Simulation summary

At the MVS level, ScMnPb (space group Pnma) shows a magnetic moment per atom of 0.00 Bohr magnetons per atom. At the MACE-MPA-0 (machine-learned potential) level, HfTi4MoSi4 (space group P4/m, No. 83) (+1.2% uniaxial strain along [110]) shows a volume per atom of 15.5 Å³/atom. As measured, Xe (fcc, Fm-3m) has an exciton binding energy of 1.02 eV (Wannier series Rydberg from n>1 states; n=1 exciton deviates, exciton series spectra). As measured, Xe (solid, Fm-3m) has a refractive index of 1.49 (40 K). At the G0W0+BSE level, Xe (xenon) (space group Fmmm, No. 69) shows a binding energy Eb of the lowest-energy direct exciton of 1.747 eV, an E_opt (first bright exciton) of 7.785 eV and a RI at 589 nm (incl. excitons) of 1.449. At the HSE level, MoIr3 (space group Cmcm, No. 63) (on the lattice of MnIr3) shows a calculated band-gap energy of 0.00 eV. At the r²SCAN level, TaNbRh6 (space group P4/mmm) (-4.5% biaxial strain in the (001) plane) shows an εzz (z normal to the (001) plane) of 4.201 %. According to SevenNet-l3i5 (machine-learned potential), Ca6Al2O (space group Fm-3m, No. 225) (on the lattice of Ca6In2O) has a longitudinal wave speed cL in a polycrystal of 4.638 km/s, an isotropic aggregate VS of 2.615 km/s and a Debye temperature from elastic wave velocities of 287.2 K. At the r²SCAN level, TiVO3 (space group Pm-3m, No. 221) (remark: not the ground state) shows a magnetic moment per atom of 0.60 Bohr magnetons per atom. According to optPBE-vdW, Ag3Ga (space group Pm-3m, No. 221) has a DOS near EF (about ±0.2 eV) of 0.340 states/eV per atom, an avg. Fermi velocity vF of 10.57 10⁵ m/s, a Hill-averaged shear modulus GH of 17.74 GPa, a VRH Young's modulus of 49.44 GPa, an elastic stiffness constant C11 of 88.11 GPa and an elastic stiffness constant C12 of 72.29 GPa. According to r2SCAN+D3(BJ), WMo3S6Se2 (space group Imm2) has a volume per atom of 18.6 Å³/atom. At the SCAN level, CaLa2SnO6 (space group R-3, No. 148) shows a hole effective mass mh* harmonically averaged over directions of 1.320 m0. At the HSEsol level, Au2GaSb2 (space group Cmc21, No. 36) shows a volume per atom of 23.1 Å³/atom. Experiment gives RbScS2 (R-3m) a volume of 23.98 Å³/atom (293 K, diffraction). At the GGA-PBEsol level, RbScS2 (space group P63/mmc, No. 194) shows a volume per atom of 23.5 Å³/atom. According to GGA-PBEsol, Ca2CdO3 (space group P-3m1, No. 164) has a ΔEf of -2.42 eV/atom. According to LDA+U, Ca3In3Sn2VO14 (space group P321) has a calculated band-gap energy of 1.76 eV. At the GGA-PBEsol level, RuCo8 (space group I4/mmm) shows a magnetic moment per atom of 1.38 Bohr magnetons per atom. At the PET-OMat-S (machine-learned potential) level, Ta6NiAl (space group Pm-3, No. 200) shows a ΔEf of -0.12 eV/atom.